DFT results

formula & space group & theory & result & lab value \\
\hline
monoclinic Cs2 S6 Sc2 U1 & #12 & r2SCAN+rVV10 & μ_0M_s 0.074 T & - \\
tetragonal Ca$_2$FeO$_4$ & I4$_1$/acd & r2SCAN+U & μ_0M_s 0.56 T; spin polarization P at the Fermi energy 100 % & - \\
NaCa2VF8 & Cmmm & r2SCAN+U & μ_0M_s 0.13 T & - \\
monoclinic CrNp$_2$Cl$_8$ & C2/m & r2SCAN+U+rVV10 & μ_0M_s 0.17 T & - \\
HfV2Se6 & C2/m & r2SCAN+rVV10 & μ_0M_s 0.13 T; spin polarization P at the Fermi energy 66 % & - \\
tetragonal TaNi$_2$Ru & P4/mmm & r2SCAN & μ_0M_s 0.12 T; spin polarization P at the Fermi energy -55 % & - \\
monoclinic Ce$_2$Pt$_4$Si$_2$P & Cm & r2SCAN & μ_0M_s 0.002 T; spin polarization P at the Fermi energy 3 % & - \\
monoclinic VOI$_2$Br & C2/m & r2SCAN+rVV10 & μ_0M_s 0.033 T; spin polarization P at the Fermi energy 64 % & - \\
hexagonal Ce$_2$RuAl & P6$_3$cm & r2SCAN & μ_0M_s 0.12 T; spin polarization P at the Fermi energy 32 % & - \\
Y5Sn3 & P63/mcm & r2SCAN & μ_0M_s 0.017 T; spin polarization P at the Fermi energy 1 % & - \\
cubic ZnRh$_5$S$_8$ & F-43m & r2SCAN & μ_0M_s 0.14 T & - \\
cubic K$_4$Mg$_3$VF$_{12}$ & Im-3m & r2SCAN+U & μ_0M_s 0.13 T & - \\
Ca4ZnAl & P4/mmm & r2SCAN & μ_0M_s 0.026 T; spin polarization P at the Fermi energy -6 % & - \\
Fe3Ni & Pm-3n & r2SCAN & μ_0M_s 2.28 T; spin polarization P at the Fermi energy -66 % & - \\
triclinic ordered AmSe$_{1.75}$S$_{0.25}$ & P1 & r2SCAN & μ_0M_s 1.00 T; spin polarization P at the Fermi energy 90 % & - \\
GeVI4 & C2/m & r2SCAN+U+rVV10 & μ_0M_s 0.17 T & - \\
Y2Ta4Co3C3 & C2/c & r2SCAN & μ_0M_s 0.088 T; spin polarization P at the Fermi energy 23 % & - \\
monoclinic ScTi$_2$O$_5$ & Cc & r2SCAN+U & μ_0M_s 0.13 T & - \\
monoclinic VBO$_3$ (vanadium(III) borate) & P2$_1$/m & r2SCAN+U & μ_0M_s 0.49 T & VBO3 (R-3c): saturation moment per atom = 0.362 μB (single crystal, static magnetisation) \\
orthorhombic CeAl & Cmcm & r2SCAN & μ_0M_s 0.26 T; spin polarization P at the Fermi energy 55 % & saturation moment per atom = 0.8 μB (in a saturating field, 2 K, magnetisation at 140 kOe) \\
monoclinic CeNp$_5$P$_6$ & C2/m & r2SCAN & μ_0M_s 0.74 T; spin polarization P at the Fermi energy -42 % & - \\
rhombohedral La$_2$FeRu$_3$ & R-3m & r2SCAN & μ_0M_s 0.42 T; spin polarization P at the Fermi energy -20 % & - \\
TlPuGe2Br8 & P-1 & r2SCAN+rVV10 & μ_0M_s 0.14 T & - \\
tetragonal Sr$_2$RuNbO$_6$ & I4/m & r2SCAN & μ_0M_s 0.093 T; spin polarization P at the Fermi energy -100 % & - \\